Computed values

| compound | space group | case | functional | calculated direct band gap [eV] | experimental value |
|---|---|---|---|---|---|
| lanthanum yttrium oxide (LaYO3) | P3m1 | at 20 GPa | GW (G0W0@PBE) | 5.922 | - |
| ordered ZnSe0.25S0.75 | P-43m | - | HSEsol | 2.976 | - |
| Sb2Se3 | Pnma | +2.25% biaxial strain in the (100) plane | HSE06@PBE | 1.300 | unstrained Sb2Se3 (orthorhombic, Pnma): smallest direct gap 1.17 eV (298 K) |
| germanium phosphide (GeP) | - | 2D sheet, -1.2% biaxial strain in its plane | GLLB-SC | 2.599 | - |
| CdN2Si | R3m | on the lattice of ZnSiN2 | r2SCAN meta-GGA | 0.570 | - |
| Br6Cs2InY | Fm-3m | on the lattice of Cs2NaYBr6 | HSE03 | 2.535 | - |
| palladium bromide (PdBr2) | C2/c | - | DFT-LDA | 0.940 | - |
| ordered CuScS1.5Se0.5 | C2 | - | DFT (PBEsol) | 1.292 | - |
| HfSSe | - | 2D sheet, +3.2% uniaxial strain along a shortest lattice vector, other dimensions held | DFT (PBE) | 1.415 | - |
| PZO (PbZrO3) | Amm2 | -3% biaxial strain in the (100) plane | HSE06@PBE | 3.720 | - |
| GeHfO4 | Cmmm | - | HSE06@PBE | 3.221 | - |
| sulvanite-type copper tantalum sulfide | - | - | HSE06 hybrid DFT | 3.252 | - |
| MgCdZnTe3 | P3m1 | - | GW (G0W0@PBE) | 1.714 | - |
| InAl2P3 | P3m1 | -1% uniaxial strain along [1-100] | GW (G0W0@PBE) | 2.392 | - |
| ordered W0.5Mo0.5O3 | Fm-3m | -1.2% biaxial strain in the (001) plane | HSE06@PBE | 1.477 | - |
| zinc(II) selenide (ZnSe) | - | - | PBE+D3 | 1.241 | band gap 2.71 eV (zincblende, 300 K) |
| LiF | Fm-3m | +1% biaxial strain in the (001) plane | HSE06@PBE | 10.91 | unstrained LiF (Fm-3m): band gap 13.7 eV (single crystal, optical absorption) |
| K2ZnZrO4 | F-43m | - | mBJ | 5.045 | - |
| ordered Ba0.5Sr0.5TiO3 | P4/mmm | +3% biaxial strain in the (001) plane | r2SCAN meta-GGA | 2.188 | Ba0.5Sr0.5TiO3 (alloy, Pm-3m): smallest direct gap 3.96 eV (film, optical transmittance) |
| ordered AlSe0.5S0.5 | P3m1 | +1.6% biaxial strain in the (0001) plane, other dimensions held | GW (G0W0@PBE) | 3.304 | - |
| AlB2P3 | Amm2 | - | DFT-LDA | 0.921 | - |
| ordered Na0.5Li0.5Cl0.5I0.5 | R3m | at 0.5 GPa | HSE06@PBE | 4.191 | - |
| tin(IV) nitride (Sn3N4) | P31c | - | DFT (PBEsol) | 0.313 | Sn3N4 (Fd-3m): band gap 1.6 eV (powder, soft X-ray absorption and emission spectroscopy) |
| aluminium phosphate (AlPO4) | I-4 | +1% biaxial strain in the (001) plane | HSE06@PBE | 7.615 | - |
| HfO4Sn | R-3m | - | HSE06@PBE | 4.517 | - |
| InGa7P5As3 | Cm | - | HSE06@PBE | 1.562 | - |
| Mg4O8SnZr | P2/m | +4.5% biaxial strain in the (001) plane, other dimensions held | LAK | 3.767 | - |
| rubidium auride (RbAu) | Pm-3m | -1.5% biaxial strain in the (001) plane | PBE0 | 2.314 | - |
| BaCaZr2O6 | Cmmm | - | HSEsol | 4.834 | - |
| rutile germania | - | at 12 GPa | GW (G0W0@PBE) | 4.426 | GeO2 (rutile, P42/mnm) at ambient pressure: band gap 4.68 eV |
| BrPTe2Zn4 | Pmm2 | - | DFT (PBE) | 0.876 | - |
| caesium bismuthide (Cs3Bi) | Fm-3m | at 2 GPa | DFT-LDA | 0.920 | - |